Computed values

[rSCAN] alpha-GeTe, biaxially strained by +1.5% in the (0001) plane: electron band mass = 0.22 m_0
[PBE+D3(BJ)] TiSiS2 in Pmm2, +1.5% [100] uniaxial strain: DOS(EF) = 0.193 states/eV per atom, mean magnitude of the group velocity on the Fermi surface = 4.305 10⁵ m/s, elastic strain energy = 1.387 meV per atom, σ (uniaxial, tension positive) = 1.698 GPa
[DFT-LDA] Na4SrSe2F2 in P4/mmm, in the Na4SrTe2F2 lattice: computed electronic band gap = 1.24 eV
[MACE-MPA-0 (machine-learned potential)] CdS in P63mc, +0.75% [0001] uniaxial strain: elastic strain energy = 0.293 meV per atom, σ (uniaxial, tension positive) = 0.478 GPa
[DFT (PBEsol)] AlScO3 in P3m1: electron band mass = 0.45 m_0
[GLLB-SC] ordered In0.8Al0.2P in Imm2, P = 2 GPa: computed electronic band gap = 2.00 eV; vs expt.: In0.8Al0.2P (P63mc): band gap 1.8 eV (nanostructure, 300 K, broad cathodoluminescence peak assigned to the shell)
[DFT (PBEsol)] fluorite ZrO2: volume per atom = 10.8 Å3/atom; vs expt.: volume 11.34 Å³/atom (diffraction)
[hybrid DFT (HSE06)] SrTi2SnO6 in P4/mmm: computed electronic band gap = 2.54 eV
[DFT (PBEsol)] Nb6InSi in Pm-3: density of states N(E) averaged over approximately EF ± 0.2 eV = 1.278 states/eV per atom
[DFT (PBEsol)] PbZrO3 in I4/m: computed Eg (direct) = 2.245 eV
[DFT-LDA] SbBN2 in C2/m (remark: doubtful: it includes the strain energy of another functional's geometry): E_f = -0.28 eV/atom
[DFT (PBE)] α-quartz GeO2 in P3221, (10-10) plane strained biaxially by +2%, remaining dimensions unchanged (remark: doubtful): harmonic average of the effective mass of holes over crystal directions = 4.687 m_0
[MS2] PbCdS2 in P4/mmm: density of states N(E) averaged over approximately EF ± 0.2 eV = 0.111 states/eV per atom
[revPBE+D3(BJ)] Mg2SnGeO6 in R3, P = 4 GPa: computed Eg (direct) = 3.294 eV
[PBE+D3(BJ)] Al5PAs2Sb2 in Cm: electron band mass = 0.36 m_0
[DFT (PBE)] Au2CuSn3 in P63/mcm: volume per atom = 22.7 Å3/atom
[DFT (PBE)] Cu2NiSn in F-43m: E_f = -0.04 eV/atom; vs expt.: Cu2NiSn (alloy, Fm-3m): formation enthalpy -56.39 kJ/mol (298 K, tin solution drop calorimetry)
[DFT (r2SCAN)] NiVO3 in Cmcm: volume per atom = 13.6 Å3/atom
[DFT (r2SCAN)] ordered Ta0.25Nb0.75Se2 in P2/m, biaxially strained by +1% in the (100) plane: volume per atom = 22.7 Å3/atom
[DFT (PBEsol)] Cs5NaSe3 in P-62m (remark: doubtful: it includes the strain energy of another functional's geometry): E_f = -0.95 eV/atom
[DFT (r2SCAN)] V2S5 in I4/mmm: volume per atom = 28.9 Å3/atom
[MACE-MPA-0 (machine-learned potential)] TiSi6C7 in R3m, +0.75% biaxial strain in the (0001) plane: elastic strain energy = 1.878 meV per atom, mean biaxial stress (tension positive) = 3.633 GPa
[DFT-LDA] LaTiO2Te in P4/mmm: density of states N(E) averaged over approximately EF ± 0.2 eV = 0.436 states/eV per atom
[GW (G₀W₀@PBE)] 3C-SiC in F-43m: computed electronic band gap = 2.23 eV; vs expt.: band gap 2.23 eV (3C)